* C4CoFeMn2 in #82, uniaxial [001] strain of -3.6%: GGA-PBEsol unit-cell parameter a 4.294 angstrom, cell parameter along the c axis 8.156 angstrom, density ρ 6.022 g cm⁻³, average nearest-neighbour interatomic distance 1.821 angstrom, shortest Fe nearest-neighbour distance 1.813 angstrom, largest Fe–ligand distance in the first coordination shell 1.813 angstrom
* MoO8V2 in #12: r²SCAN unit-cell parameter a 19.23 angstrom, b-axis length 3.714 angstrom, cell parameter along the c axis 3.850 angstrom, density ρ 3.936 g cm⁻³, average nearest-neighbour interatomic distance 1.768 angstrom, lattice parameter β (conventional cell) 90.23 degrees
* Ta2VW3 in #123: r²SCAN unit-cell parameter a 3.180 angstrom, cell parameter along the c axis 9.521 angstrom, density ρ 16.64 g cm⁻³, average nearest-neighbour interatomic distance 2.735 angstrom
* In3Mn2Y3 in #189: GGA-PBEsol (remark: doubtful: the k-mesh, or the interpolation on it, may be too coarse) unit-cell parameter a 7.318 angstrom, cell parameter along the c axis 3.925 angstrom
* ZnCuAl4O8 in F-43m, at 2 GPa: r²SCAN unit-cell parameter a 8.053 angstrom, density ρ 4.640 g cm⁻³, average nearest-neighbour interatomic distance 1.910 angstrom, shortest Cu nearest-neighbour distance 1.945 angstrom, largest Cu–ligand distance in the first coordination shell 1.945 angstrom, relative change in volume ΔV/V0 -0.925 %
* MnO4PRb in #4: PBE+U unit-cell parameter a 9.106 angstrom, b-axis length 5.515 angstrom, cell parameter along the c axis 9.378 angstrom, lattice parameter β (conventional cell) 90.50 degrees [lab value: a = 8.948, b = 5.451, c = 9.165 Å (295 K, powder X-ray diffraction, on the paper's own axes)]
* Sb2Se3 (antimony selenide) in #166, 2 GPa: r²SCAN unit-cell parameter a 4.116 angstrom, cell parameter along the c axis 25.01 angstrom, density ρ 6.520 g cm⁻³, average nearest-neighbour interatomic distance 2.877 angstrom, avg. NN distance at the Sb site (3 neighbors) 2.889 angstrom [lab value: Sb2Se3 (R-3m): a = 4.02 Å (film, 15 nm, RHEED); Sb2Se3 (orthorhombic, Pnma) at ambient pressure: density 5.81 g/cm³ (298 K)]
* Ag2CuIn9 in #12: GGA-PBEsol unit-cell parameter a 16.97 angstrom, b-axis length 6.548 angstrom, cell parameter along the c axis 4.907 angstrom, density ρ 8.001 g cm⁻³, average nearest-neighbour interatomic distance 2.850 angstrom, lattice parameter β (conventional cell) 92.11 degrees
* CoIr6Ni in #12, ↑↑ spin arrangement: GGA-PBEsol unit-cell parameter a 8.416 angstrom, b-axis length 3.745 angstrom, cell parameter along the c axis 7.498 angstrom, density ρ 19.95 g cm⁻³, average nearest-neighbour interatomic distance 2.642 angstrom
* C6HBr2N3O6 in C2, at 1.5 GPa: HSE06+D3 unit-cell parameter a 9.993 angstrom, b-axis length 7.892 angstrom, cell parameter along the c axis 6.119 angstrom, density ρ 2.602 g cm⁻³, average nearest-neighbour interatomic distance 1.320 angstrom [lab value: C6HBr2N3O6 (C2): a = 10.404, b = 8.095, c = 6.319 Å (296.2 K, X-ray diffraction, on the paper's own axes)]
* β-tin selenide: r2SCAN+rVV10 unit-cell parameter a 4.247 angstrom, b-axis length 11.79 angstrom, cell parameter along the c axis 4.226 angstrom, density ρ 6.203 g cm⁻³, average nearest-neighbour interatomic distance 2.703 angstrom, shortest Se nearest-neighbour distance 2.703 angstrom [lab value: SnSe (orthorhombic distorted rock salt, Pnma): density 6.18 g/cm³ (300 K)]
* As2B5PSb2 in #119: r²SCAN unit-cell parameter a 3.474 angstrom, cell parameter along the c axis 24.76 angstrom, density ρ 5.316 g cm⁻³, average nearest-neighbour interatomic distance 2.102 angstrom
* Al5As2GaP4 in #8: r²SCAN unit-cell parameter a 14.52 angstrom, b-axis length 3.908 angstrom, cell parameter along the c axis 9.328 angstrom, density ρ 3.119 g cm⁻³, average nearest-neighbour interatomic distance 2.382 angstrom, lattice parameter β (conventional cell) 105.8 degrees
* Sc6GeTe4S in C2/m: r²SCAN unit-cell parameter a 6.976 angstrom, b-axis length 12.39 angstrom, cell parameter along the c axis 6.973 angstrom, density ρ 5.192 g cm⁻³, average nearest-neighbour interatomic distance 2.723 angstrom, lattice parameter β (conventional cell) 110.1 degrees
* 3R-molybdenum diselenide, uniaxial [0001] strain of +1%: HSE06+D3 unit-cell parameter a 3.264 angstrom, cell parameter along the c axis 19.82 angstrom, density ρ 6.916 g cm⁻³, average nearest-neighbour interatomic distance 2.506 angstrom, shortest Se nearest-neighbour distance 2.506 angstrom, largest Se–ligand distance in the first coordination shell 2.507 angstrom [lab value: unstrained MoSe2 (3-layer polytype, R3m): a = 3.292, c = 19.392 Å (powder); unstrained MoSe2 (P63/mmc): density 6.9 g/cm³]
* Hf2S4Se6Sn3 in #156: r2SCAN+D3(BJ) unit-cell parameter a 3.734 angstrom, cell parameter along the c axis 30.51 angstrom, density ρ 5.926 g cm⁻³, average nearest-neighbour interatomic distance 2.631 angstrom